First-principles data

tetragonal ordered Hg0.75Zn0.25Te (space group P-4m2) by AM05 -> C44 22.69 GPa, Voigt-Reuss-Hill Poisson ratio ν_VRH 0.331, aggregate compressional wave velocity VP 2.966 km/s, transverse acoustic velocity vT in polycrystalline form 1.491 km/s, Debye temperature from elastic constants 153.3 K
orthorhombic Be3CdO4 (space group Amm2) by GGA-PBE -> formation enthalpy -2.07 eV/atom
PtRu2 (space group P-3m1) by GGA-PBEsol -> density 15.79 g cm⁻³, avg. NN distance rNN 2.610 angstrom, lattice constant a 2.695 angstrom, c-axis lattice parameter 6.642 angstrom, average Ru-site bond length (12 nearest neighbors) 2.684 angstrom
orthorhombic ordered Sn0.2Si0.3Ge0.5 (space group Imm2) by GGA-PBE -> lattice constant a 4.124 angstrom, lattice parameter b 20.68 angstrom, c-axis lattice parameter 5.819 angstrom, density 4.582 g cm⁻³, avg. NN distance rNN 2.466 angstrom, shortest Ge–neighbor distance in the first coordination shell 2.414 angstrom
loellingite FeAs2 by GGA-PBEsol -> Voigt–Reuss–Hill shear modulus 123.1 GPa, Young's modulus E in the Hill approximation 293.8 GPa, Voigt-Reuss-Hill Poisson ratio ν_VRH 0.193, aggregate compressional wave velocity VP 6.466 km/s, transverse acoustic velocity vT in polycrystalline form 3.987 km/s
TlNaTiF6 (space group F-43m) by PET-MAD-S 1.6 (machine-learned potential) -> frequency of the lowest Γ-point optical mode (negative values denote imaginary frequencies) 62.48 cm⁻¹
tetragonal ordered Zr0.5Ti0.5O2 (space group P4/nbm) by GGA-PBE -> lattice constant a 5.129 angstrom, c-axis lattice parameter 4.912 angstrom, density 5.220 g cm⁻³, avg. NN distance rNN 1.932 angstrom [lab value: Zr0.5Ti0.5O2 (orthorhombic, Pbcn): density 5.15 g/cm³ (theoretical density from unit cell)]
rhombohedral CsBiF4 (space group R-3m), under 6 GPa pressure by rev-vdW-DF2 -> calculated band-gap energy 4.59 eV
wurtzite GaAs (space group P6_3mc) by GFN1-xTB (tight binding) -> frequency of the lowest Γ-point optical mode (negative values denote imaginary frequencies) 46.44 cm⁻¹
monoclinic ordered Cd0.5Hg0.5Br2 (space group C2/m) by DFT-LDA -> frequency of the lowest Γ-point optical mode (negative values denote imaginary frequencies) 40.88 cm⁻¹
tetragonal NaLaVO4 (space group I4mm), non-spin-polarized by DFT-LDA (remark: doubtful: it includes the strain energy of another functional's geometry) -> energy relative to the solution obtained from ferromagnetic initial spins 22.03 meV per V atom
rhombohedral Mn2CoNiSb2 (space group R3m) by MACE-MPA-0 (machine-learned potential) -> frequency of the lowest Γ-point optical mode (negative values denote imaginary frequencies) 90.04 cm⁻¹
rhombohedral Mn3AsO4F3 (space group R3) by PBE+U -> lattice constant a 13.96 angstrom, c-axis lattice parameter 3.789 angstrom
tetragonal CuO (space group P4_2/mmc), under 2 GPa pressure by PET-MAD-S 1.6 (machine-learned potential) -> volume 10.5 Å³/atom [lab value: CuO (C2/c) at ambient pressure: volume 10.11 Å³/atom (diffraction)]
CoPdCu (space group P3m1) by GGA-PBE -> density 9.774 g cm⁻³, avg. NN distance rNN 2.564 angstrom, lattice constant a 2.656 angstrom, c-axis lattice parameter 6.364 angstrom, average Cu-site bond length (12 nearest neighbors) 2.634 angstrom
rhombohedral ordered Mg0.5Zn0.5O (space group R-3m), +1.5% axial strain in the [11-20] direction by rigid-ion Morse (force field) -> volume 9.4 Å³/atom
tetragonal VMoN2 (space group P4/mmm) by GGA-PBEsol -> volume 9.3 Å³/atom
tetragonal ordered In0.2Ga0.8P (space group I-4m2) by revPBE -> volume 22.3 Å³/atom
trigonal Al2ScN3 (space group P3m1), +4.5% axial strain in the [1-100] direction by r2SCAN meta-GGA -> calculated band-gap energy 3.50 eV
Ge5Si3C2 (space group R3m), -1.5% biaxial strain in the (0001) plane by MACE-MPA-0 (machine-learned potential) -> volume 17.3 Å³/atom
cubic ZrOS (space group P2_13) by GGA-PBEsol -> volume 15.3 Å³/atom [lab value: volume 15.40 Å³/atom (diffraction)]
hexagonal ordered Ge0.5Si0.5C (space group P-6m2), -1% axial strain in the [0001] direction by PBE+D3(BJ) -> static relative permittivity 16.9
rhombohedral ZrSn3S8 (space group R-3m) by PET-OMat-S (machine-learned potential) -> C44 18.90 GPa, Voigt-Reuss-Hill Poisson ratio ν_VRH 0.239, aggregate compressional wave velocity VP 4.093 km/s, transverse acoustic velocity vT in polycrystalline form 2.395 km/s, Debye temperature from elastic constants 272.8 K
tetragonal Ba2Mn2OSe2F2 (space group I4/mmm), non-spin-polarized by GGA-PBEsol -> volume 16.9 Å³/atom